First-principles data

Within HSE06+D3(BJ), a 2D form of SnHgSe₂ (two layers, turned 180°, Se over Sn) is found to have a calculated energy gap of 0.2 eV.

Within r2SCAN+rVV10, a sheet of CaTlSCl (two layers, parallel, Tl over Ca) is found to have a calculated energy gap of 1.2 eV.

A sheet of ZrSeHI (two layers, parallel, Se over H) was studied in HSE06+D3, where its calculated energy gap equals 0.9 eV.

Within HSEsol, Ag₂ZnCdInGa (Pm) (1 + 1 superlattice) is found to have a calculated energy gap of 0.0 eV.

ZrNbMo₂Ge₂ (Pmn2₁) was studied in HISS, where its calculated energy gap equals 0.0 eV.

aluminium niobate (Fd3̄m) was studied in TASK, where its calculated energy gap equals 5.6 eV.

L12 TiPt₃ was studied in HSE06, where its calculated energy gap equals 0.0 eV.

chalcopyrite ZnSnP2 (I-42d) was studied in HSE12, where its calculated energy gap equals 2.0 eV. In experiments on ZnSnP2 (I-42d), the band gap is 1.67 eV (295 K, band-to-band photoluminescence).